Simulation summary

With r2SCAN+rVV10, we obtain for KPbPS4 (Pnma) an E_form of -0.8 eV per atom. Calculations on MnReO4 (P-1) with r2SCAN+U yield a computed band gap of 0.4 eV. Calculations on GeP (germanium monophosphide) (P3m1) with r2SCAN+D4 yield a net magnetic moment μ of 0.0 μB/atom. Calculations on SrGeO3 (strontium metagermanate) (Cmcm) with hybrid DFT (HSE06) yield a net magnetic moment μ of 0.0 μB/atom. With DFT (PBE), we obtain for ScMg5Pt6Sn3 (P3m1) an E_form of -0.8 eV per atom. Measurements on FeF3 (R-3c) find a volume of 12.98 Å³/atom (diffraction). Calculations on rhombohedral ferric fluoride (R-3c) with r2SCAN+U yield a cell volume per atom of 13 A^3/atom. Calculations on TlNO3 (Pnma) with r2SCAN+rVV10 yield a cell volume per atom of 15 A^3/atom. Calculations on Gd6SiSb2 (P-62m) with DFT (PBE) yield a ρ of 7.94 g/cm^3, an E_compound − E_competing phases of -26 meV/atom, a cohesive energy of 4.36 eV per atom and a DOS at EF of 1.35 per eV per atom. Calculations on Ti4Nb2HgSn (Pmmm) with DFT (r2SCAN) yield an E_form of -0.2 eV per atom. With DFT (r2SCAN), we obtain for VWPt2 (P4/mmm) a ρ of 17.65 g/cm^3, a cohesive energy of 6.39 eV per atom and a DOS at EF of 0.488 per eV per atom. With DFT (r2SCAN), we obtain for CoO2 (cobalt(IV) oxide) (I4/m) a ρ of 4.86 g/cm^3, an E_compound − E_competing phases of 32 meV/atom and a cohesive energy of 4.56 eV per atom. With DFT (r2SCAN), we obtain for ZrO2 (zirconium(IV) oxide) (I41/acd) a net magnetic moment μ of 0.0 μB/atom. With r2SCAN+U, we obtain for Mg2FeO4 (C2/c) a net magnetic moment μ of 0.0 μB/atom. With DFT (r2SCAN), we obtain for ordered W0.5Mo0.5Pt (Pmm2) a ρ of 18.31 g/cm^3, a cohesive energy of 6.54 eV per atom and a DOS at EF of 0.65 per eV per atom. Calculations on MgMnS2 (Pbcn) with a study of an altermagnet's splitting in HSE06 (with r2SCAN's k-mesh correction) (remark: from a coarse k-mesh) yield a HSE06 mean altermagnetic band splitting of 0.108 eV. Calculations on KPd2Br4Cl (Cc) with hybrid DFT (HSE06) yield a computed minimum direct band gap of 2.18 eV. With evGW0 from PBE, we obtain for AlOCl (aluminum chloride oxide) (Pmmn) a smallest direct gap from eigenvalue self-consistent GW0 of 9.28 eV. Calculations on CsCrTe2 (R3m) with DFT (r2SCAN) yield an E_form of -0.8 eV per atom. Calculations on Ta2Ni3Si (P63/mmc) with DFT (r2SCAN) yield a ρ of 12.21 g/cm^3, an E_compound − E_competing phases of 12 meV/atom, a cohesive energy of 6.26 eV per atom and a DOS at EF of 0.58 per eV per atom. With DFT (PBE), we obtain for Ti5Nb2In2B10 (P3m1) a net magnetic moment μ of 0.0 μB/atom. With DFT (r2SCAN), we obtain for TiNbAlB6 (P-6m2) a shear modulus μ of 217 GPa and a tensile modulus of 507 GPa. Calculations on CaIn2Sn (P4/mmm) with DFT (r2SCAN) yield an E_form of -0.4 eV per atom. With DFT (r2SCAN), we obtain for VFe3 (Fm-3m) a computed band gap of 0.0 eV. Experimentally, MgF2 (P42/mnm) has a formation enthalpy of -1120 kJ/mol (298 K). Calculations on MgF2 (R-3) with r2SCAN+U yield an E_form of -3.7 eV per atom.